Computed values

compound & space group & case & functional & remark & result & experiment \\
\hline
Mg$_4$CuO$_5$(1 1 0) surface & I4/mmm & 4.2 Å thick film & HSE06 & - & E$_{vac}$ − E$_{VBM}$ 5.58 eV & - \\
Sr$_2$MgAu$_4$Ge$_3$ & C222 & substitutional In impurity at the Ge site (4-fold site), sublattice concentration 1/9 & HSE12s & - & density of states within about 0.4 eV of the Fermi energy 0.380 states/eV per atom & - \\
CoPtNi2 & I-4m2 & (100) surface, 3.6 Å film & HSE06 & doubtful: it includes the strain energy of another functional's geometry & surface energy 1.76 J/m² & - \\
MgMoO$_4$ & C2/c & - & r2SCAN+D3(BJ)-ATM & - & theoretical electronic band gap 3.42 eV & MgMoO4 (C2/m): optical gap = 4.97 eV (the energy at which the edge's Urbach tails converge, from 100 to 500 K, by optical absorption, on a single crystal) \\
NiAl$_2$O$_4$ & I4$_1$/amd & - & PBEsol & - & unit cell dimension a 5.706 Å; length of lattice vector c 8.067 Å & - \\
CoNiCu$_2$(11$\bar{2}$0) surface & P$\bar{6}$m2 & 4.9 Å thick film & HSE06 & - & theoretical electronic band gap 0.00 eV & - \\
La$_2$Ti$_2$SiO$_9$ & C2/m & substitutional In impurity at the Ti site (site 1 of 2), sublattice concentration 1/4 & PBEsol & doubtful & total magnetic moment per cell 1 μB & - \\
Si$_3$GeSn$_2$ & P3m1 & substitutional Pb impurity at the Si site (site 5 of 6), sublattice concentration 1/18 & PBEsol & - & density of states within about 0.4 eV of the Fermi energy 0.212 states/eV per atom & - \\
Ti$_4$MoWCr$_6$ & I4/mmm & - & MACE-MPA-0 (machine-learned potential) & - & formation enthalpy 0.03 eV per atom & - \\
Rb$_2$K$_4$SbBi & P$\bar{6}$m2 & substitutional Ba impurity at the Rb site (next to 3 Bi and 6 K), sublattice concentration 1/6 & HSE06 & doubtful: the moment doesn't fit the electron count, so bands are partly filled on this k-mesh & theoretical energy gap between occupied and unoccupied states 0.000 eV; total magnetic moment per cell 0.750 μB; largest local spin magnetic moment μ$_{spin}$ 0.031 μB & - \\
Ni$_7$GaP$_2$(1 0 0) surface & I4/mmm & 7.2 Å thick film & WC & - & density of states within about 0.2 eV of the Fermi energy 0.633 states/eV per atom & - \\
CsCaSbCl$_6$ & P312 & substitutional Pb impurity at the Sb site, Pb doping level: 25% & LDA & - & total magnetic moment per cell 1 μB; largest local spin magnetic moment μ$_{spin}$ 0.188 μB & - \\
CrRh$_3$ & - & thin film exposing the (100) face, roughly 8 angstroms thick & PBEsol & - & magnetization M 0.36 μB/atom & - \\
TiNb$_2$Ru$_3$ & P4/mmm & - & r²SCAN & - & unit cell dimension a 3.069 Å; length of lattice vector c 9.740 Å & - \\
RhNiP & P4/nmm & substitutional Cu impurity at the Ni site, sublattice concentration 1/8 & LDA & doubtful: it includes the strain energy of another functional's geometry & substitution energy 1.27 eV & - \\
NbCo$_4$Al$_5$ & P4/mmm & - & PBEsol & - & bulk modulus 182 GPa & - \\
Ba$_2$Sn$_3$O$_8$ & C2/m & - & PBEsol & - & orientationally averaged effective hole mass (harmonic average) 2.100 mₑ; Voigt–Reuss–Hill shear modulus 35.86 GPa; isotropic Young's modulus in the Voigt–Reuss–Hill (VRH) scheme 96.37 GPa; ν (Hill average) 0.344; polycrystalline longitudinal elastic wave velocity v$_l$ 4.999 km/s & - \\
Nb$_2$CrMn$_3$Ru$_6$ & C2/m & - & SevenNet-l3i5 (machine-learned potential) & - & polycrystalline transverse sound velocity 2.472 km/s; Debye temperature from elastic constants 341.0 K & - \\
Ag$_5$Cu$_4$(0 1 0) surface & Fmm2 & 11.8 Å thick film & SCAN+rVV10 & - & density of states within about 0.2 eV of the Fermi energy 0.313 states/eV per atom & - \\
VMn$_2$Zn & P4/mmm & neutral Zn-on-vanadium antisite defect, supercell of 32 atoms & r²SCAN & doubtful & mean radial displacement of the defect's first coordination shell (positive outward) 0.025 Å; max. displacement of host atoms 0.025 Å & - \\
Ti$_2$Al$_2$Hf$_2$C$_5$ & R$\bar{3}$m & substitutional O impurity at the C site (5-fold site), sublattice concentration 1/15 & PBEsol & - & density of states within about 0.4 eV of the Fermi energy 0.337 states/eV per atom & - \\
Nb2W2O11 & R-3m & - & LDA & doubtful: it includes the strain energy of another functional's geometry & formation enthalpy -2.54 eV per atom & - \\
CsCrSe$_2$(11$\bar{2}$0) surface & R$\bar{3}$m & 9.6 Å thick film & HSE06 & - & E$_{vac}$ − E$_{VBM}$ 3.65 eV & - \\
ZnBi$_2$F$_{12}$ & - & substitutional O impurity at the F site (site 2 of 6) in a sheet, O doping level: 8.33% & HSE06 & - & E$_{vac}$ − E$_{VBM}$ 11.41 eV & - \\